Simulation summary

Q: What does rVV10 give for Nd4InSbS9 (space group P43212)?
A: The length of lattice vector a is 10.242 angstrom and the lattice parameter c is 28.272 angstrom.
Measurements on it find a = 10.072, c = 27.829 Å (293 K, diffraction).